Computed values

Formula, Space group, System, Method, Remark, Result, lab value
BaGa4Al3, P4/mmm, -, hybrid DFT (HSE06), -, E_form -0.24 eV atom⁻¹, -
ScZnAlO4, R3m, "-3.6% strain along the [0001] axis, no transverse cell relaxation", hybrid DFT (HSE06), -, calculated energy band gap 5.34 eV, -
Zn3SSe2, P3m1, -, DFT (r2SCAN), without LO-TO splitting, highest Γ-point phonon frequency 331 cm⁻¹, -
TiAuB, Cmcm, lattice fixed to that of TiCuB, BEEF-vdW, -, mean density of states in a window of roughly ±0.2 eV centred on EF 0.321 states/eV per atom, -
sodium tetraiodoindate, I-4, -, PET-OMat-S+D3(BJ) (machine-learned potential), without LO-TO splitting, highest Γ-point phonon frequency 182 cm⁻¹, -
Sn4PbGeSi2, I-4, -, vdW-DF-cx, -, cell volume per atom 30.2 Å³ per atom, -
Ir2ZnGa, P4/mmm, on the lattice of Ir2ZnAl, DFT (r2SCAN), -, average distance from each atom to its closest neighbor 2.587 angstrom; mean Ga-site bond distance (CN = 8) 2.581 angstrom, -
WAgGa, P4/nmm, -, vdW-DF2, doubtful: it includes the strain energy of another functional's geometry, E_form 0.31 eV atom⁻¹, -
magnesium oxide, P3m1, -, PET-MAD-S 1.6 (machine-learned potential), -, cell volume per atom 11.9 Å³ per atom, "MgO (Fm-3m): volume = 9.35 Å³/atom (300 K, diffraction)"
MnGaGe, P4/nmm, "+1.5% shear, axes [110] and [001]", DFT (r2SCAN), -, lowest optical phonon frequency at Γ (imaginary shown as negative) 92.46 cm⁻¹, -
cubic perovskite strontium ferrate(IV), Pm-3m, -, hybrid DFT (HSE06), -, calculated energy band gap 0.00 eV, "SrFeO3 (Pm-3m): band gap = 0.0 eV (film, ellipsometry)"
SrLaCuGa, F-43m, -, MS2, -, cell volume per atom 26.0 Å³ per atom, -
Zr2MoRh, Fm-3m, -, DFT (r2SCAN), -, electron-phonon resistivity at 300 K 14.2 uOhm cm, -
ordered MnAs1.5P2.5, P1, -, PET-OMat-S (machine-learned potential), -, lowest optical phonon frequency at Γ (imaginary shown as negative) 117.4 cm⁻¹, -
RbInW2O8, P-3m1, -, hybrid DFT (HSE06), -, calculated energy band gap 6.33 eV, -
Sc2BiGaO, P4/mmm, -, DFT (r2SCAN), doubtful: the cell and its end members may not have kept one structure, Sc3GaO–Bi3GaO mixing energy (Pm-3m endmembers as reference) 15.03 meV atom⁻¹, -